Calculated properties

Calculations on PdNi$_{5}$S$_{8}$ in F-43m with DFT-r2SCAN yield an average interband contribution to Im(ε) in the 800–2500 nm range of 33.
Calculations on Cu$_{4}$MgLa in F-43m with DFT-r2SCAN yield a volume of 16.5 Å³ per atom.
Calculations on B32 GaLi with DFT-r2SCAN yield a formation energy per atom of -0.36 eV/atom. When GaLi (Fd-3m) is measured, the formation enthalpy is -69 kJ/mol (by direct reaction calorimetry).
With DFT-r2SCAN, we obtain for UNTe in P4/nmm (remark: metallic, and in good metals electrons carry most of the heat) a Pugh's ratio B/G of 1.44, a speed of longitudinal sound waves of 2.85 km s⁻¹, a shear sound velocity of 1.71 km s⁻¹, an average sound velocity of 1.89 km s⁻¹, a Debye temperature of 201 K and a κ$_{L}$,min of 0.45 W m⁻¹ K⁻¹.
With DFT-r2SCAN, we obtain for TiRh$_{2}$S$_{4}$ in C2/m a formation energy per atom of -0.91 eV/atom.
Calculations on Sn$_{2}$Au$_{2}$Pd$_{3}$ in C2/m with DFT-r2SCAN yield a density of states at the Fermi level with spin-orbit coupling of 0.35 per eV per atom.
Calculations on In$_{4}$Ni$_{2}$Sc$_{3}$ in P-6 with DFT-r2SCAN yield a lightness (L*) of 78, a colour parameter a* of 1, a CIE b* of 2 and a colour coordinate C* (CIELAB) of 3.
Calculations on Pd$_{2}$FrSb in Pmmn with r2SCAN+rVV10 yield a mean Fr Bader volume of 43.2 Å³, a mean Pd Bader volume of 23.1 Å³ and a mean Sb Bader volume of 28.4 Å³.
With DFT-r2SCAN, we obtain for Al$_{7}$Ag$_{4}$Ba$_{3}$ in C2/m a hyperbolic bandwidth of 0.00 eV and an average interband contribution to Im(ε) in the 800–2500 nm range of 37.
With DFT-r2SCAN, we obtain for AlRu$_{4}$Nb$_{3}$ in P4/mmm a 4d-projected electron count per Nb site in the occupied bands of 4.0, an occupied Nb 4d band center relative to the Fermi level of -3.34 eV, a 4d-projected electron count per Ru site in the occupied bands of 7.3, an occupied Ru 4d band center relative to the Fermi level of -3.17 eV, a 3p-projected electron count per Al site in the occupied bands of 2.1 and an occupied Al 3p band center relative to the Fermi level of -4.03 eV.
Calculations on MnSc$_{2}$GeC in P4/mmm with DFT-r2SCAN yield a C-site V$_{zz}$ of 0.06 ×10²¹ V/m² and an EFG asymmetry parameter η at the C site of 0.54.
With r2SCAN+rVV10, we obtain for Nd$_{4}$N$_{2}$Te$_{3}$ in Pnma a Pugh's ratio B/G of 2.28, a speed of longitudinal sound waves of 3.67 km s⁻¹, a shear sound velocity of 1.93 km s⁻¹, an average sound velocity of 2.16 km s⁻¹, a Debye temperature of 214 K and a κ$_{L}$,min of 0.46 W m⁻¹ K⁻¹.